Calculated properties

With hybrid DFT (HSE06), we obtain for B2 O6 Sc1 Y1 (R-3, no. 148) a calculated electronic band gap of 6.6 eV.
Calculations on Ca1 O10 P2 Rb2 W1 (C2, no. 5) with hybrid DFT (HSE06) yield a calculated electronic band gap of 4.8 eV.
With GW (G0W0@r2SCAN), we obtain for PbSb2O6-type CaSb2O6 (P-31m) (start: r²SCAN) a calculated electronic band gap of 5.6 eV. Experimentally, CaSb2O6 (P-31m) has a band gap of 5.0 eV (powder, optical).
With hybrid DFT (HSE06), we obtain for Ca1 O3 Te1 (P2_1, no. 4) a calculated electronic band gap of 4.4 eV.
Calculations on Cs1 Ge1 K1 S2 (C2/m, no. 12) with hybrid DFT (HSE06) yield a calculated electronic band gap of 2.6 eV.
Calculations on Ag5 Bi1 O4 (P2_1/c, no. 14) with hybrid DFT (HSE06) yield a calculated electronic band gap of 2.6 eV.
With DFT (r2SCAN), we obtain for C36 Cr1 Si35 (P3m1, no. 156) a calculated electronic band gap of 1.7 eV.
With hybrid DFT (HSE06), we obtain for Cd12 Pd1 Te16 Zn3 (I-42m, no. 121) a calculated electronic band gap of 0.4 eV.
With DD-RSH-CAM with spin-orbit coupling, we obtain for B2 H2 K2 O18 P4 Y2 (P-1, no. 2) a calculated electronic band gap of 10.3 eV.
Calculations on BaCu2SnSe4 (Ama2) with hybrid DFT (HSE06) yield a calculated electronic band gap of 1.6 eV. Experimentally, it has a band gap of 1.72 eV (orthorhombic).
With hybrid DFT (HSE06), we obtain for Al1 Hg1 Sb1 Te1 (R3m, no. 160) a calculated electronic band gap of 1.0 eV.
With DD-RSH-CAM with spin-orbit coupling, we obtain for Pb2WO5 (C2/m) a calculated electronic band gap of 4.8 eV. When it is measured, the optical gap is 3.9 eV (at an unstated temperature, by ultraviolet and visible reflectance, on a powder).